LiH (Fm-3m): calculated and measured properties

### Bulk modulus
| source | value | notes |
|---|---|---|
| B3LYP | 36.3 GPa | calculated |
| revPBE | 33.6 GPa | calculated |
| PBEsol+D3(BJ) | 41.41 GPa | calculated |
| BEEF-vdW | 36.4 GPa | calculated |
| HSE06+D3 | 43.3 GPa | calculated |
| PET-OMat, Reuss's bound at 300 K, on a structure that the potential relaxed and DFT didn't | 27.9 GPa | calculated |
| hybrid DFT (HSE06) | 37.5 GPa | calculated |
| DFT (r2SCAN) | 36 GPa | calculated |
| RPBE | 33.9 GPa | calculated |
| DFT (PBE) | 36.3 GPa | calculated |
| DFT (PBEsol) | 37.59 GPa | calculated |
| AM05 | 35 GPa | calculated |
| DFT-LDA | 40.63 GPa | calculated |
| PBE0 | 37.4 GPa | calculated |
| expt. | 31.95 GPa | single crystal, 298 K, natural Li isotopes, adiabatic |
| expt. | 35.3 GPa | polycrystal, 298 K, isothermal, 6Li isotope, Born-Mayer fit, static compression |

### Formation energy
| source | value | notes |
|---|---|---|
| DFT-LDA | -0.548 eV/atom | calculated |
| revPBE | -0.353 eV/atom | calculated |
| DFT (PBEsol) | -0.449 eV/atom | calculated |
| BEEF-vdW, with its ensemble's spread | -0.426 eV/atom | calculated |
| BLYP | -0.483 eV/atom | calculated |
| PBE+D3(BJ) | -0.494 eV/atom | calculated |
| PBE0 | -0.46 eV/atom | calculated |
| DFT (r2SCAN) | -0.468 eV/atom | calculated |
| RPA, on the r2SCAN structure | -0.48 eV/atom | calculated |
| r2SCAN+D4 | -0.496 eV/atom | calculated |
| r2SCAN+rVV10 | -0.48 eV/atom | calculated |
| hybrid DFT (HSE06) | -0.452 eV/atom | calculated |
| MACE-MPA-0 (machine-learned potential) | -0.475 eV/atom | calculated |
| DFT (PBE) | -0.417 eV/atom | calculated |
| expt. | -90.54 kJ/mol, or -0.4692 eV/atom | formation enthalpy, powder, 298.15 K, National Bureau of Standards evaluation of thermochemical measurements |
| expt. | -91.23 kJ/mol, or -0.4728 eV/atom | formation enthalpy |
| expt. | -90.5 kJ/mol, or -0.469 eV/atom | formation enthalpy, rock-salt, 298 K |
| expt. | -90.64 kJ/mol, or -0.4697 eV/atom | formation enthalpy, 298 K, 7Li isotope |

### Shear modulus
| source | value | notes |
|---|---|---|
| DFT-LDA | 49.06 GPa | calculated |
| hybrid DFT (HSE06) | 45.1 GPa | calculated |
| DFT (r2SCAN) | 44 GPa | calculated |
| PBEsol+D3(BJ) | 50.86 GPa | calculated |
| WC | 46.3 GPa | calculated |
| vdW-DF2 | 38.3 GPa | calculated |
| DFT (PBE) | 43 GPa | calculated |
| PBE0 | 45 GPa | calculated |
| HSEsol | 46.4 GPa | calculated |
| DFT (PBEsol) | 44.81 GPa | calculated |
| r2SCAN+rVV10 | 45 GPa | calculated |
| B3LYP | 41.9 GPa | calculated |
| vdW-DF3-opt2 | 44 GPa | calculated |
| optB88-vdW | 42.7 GPa | calculated |
| expt. | 35.6 GPa | powder, ultrasonic pulse-echo |
| expt. | 35.9 GPa | polycrystal, 298 K, 6Li isotope, ultrasound |

### Poisson's ratio
| source | value | notes |
|---|---|---|
| SCAN | 0.072 | calculated |
| DFT-LDA | 0.07 | calculated |
| PET-OMat-S (machine-learned potential) | 0.111 | calculated |
| PET-OMAD-S (machine-learned potential) | 0.123 | calculated |
| HSEsol | 0.066 | calculated |
| B3LYP | 0.083 | calculated |
| vdW-DF2 | 0.095 | calculated |
| DFT (PBEsol) | 0.069 | calculated |
| hybrid DFT (HSE06) | 0.071 | calculated |
| PBE0 | 0.071 | calculated |
| AM05 | 0.06 | calculated |
| DFT (r2SCAN) | 0.069 | calculated |
| DFT (PBE) | 0.076 | calculated |
| PET-MAD-S 1.6 (machine-learned potential) | 0.087 | calculated |
| expt. | 0.086 | polycrystal, 298 K, 6Li isotope, ultrasound |

### Cohesive energy
| source | value | notes |
|---|---|---|
| the RPA on formation and cohesion (on r2SCAN's orbitals) | 2.36 eV/atom | calculated |
| DFT (r2SCAN) | 2.42 eV/atom | calculated |
| RPA, on the r2SCAN structure | 2.36 eV/atom | calculated |
| AFQMC, on the r2SCAN structure | 2.48 eV/atom | calculated |
| r2SCAN+rVV10 | 2.46 eV/atom | calculated |
| diffusion Monte Carlo, on the r2SCAN structure | 2.46 eV/atom | calculated |
| diffusion Monte Carlo on cohesion (with LDA's fixed nodes) | 2.46 eV/atom | calculated |
| DFT (PBE) | 2.35 eV/atom | calculated |
| expt. | 112.1 kcal/mol, or 2.431 eV per atom | atomization energy per formula unit |
| expt. | 467.56 kJ/mol, or 2.423 eV per atom | 298 K |

### C12
| source | value | notes |
|---|---|---|
| HSEsol | 11.1 GPa | calculated |
| RPBE | 13.7 GPa | calculated |
| PBE0 | 12.6 GPa | calculated |
| hybrid DFT (HSE06) | 12.6 GPa | calculated |
| DFT-LDA | 10.23 GPa | calculated |
| HSE06+D3 | 7.5 GPa | calculated |
| DFT (PBEsol) | 10.41 GPa | calculated |
| AM05 | 9.5 GPa | calculated |
| r2SCANh | 12.5 GPa | calculated |
| r2SCAN0 | 12.4 GPa | calculated |
| BEEF-vdW | 15.8 GPa | calculated |
| DFT (r2SCAN) | 12.6 GPa | calculated |
| PET-OMat-S (machine-learned potential) | 15.79 GPa | calculated |
| DFT (PBE) | 12.83 GPa | calculated |
| expt. | 15.4 GPa | single crystal, 298 K, 7Li isotope, adiabatic |
| expt. | 14.85 GPa | single crystal, 298 K, natural Li isotopes, adiabatic |
| expt. | 14.93 GPa | single crystal, 298 K, 7Li isotope, adiabatic |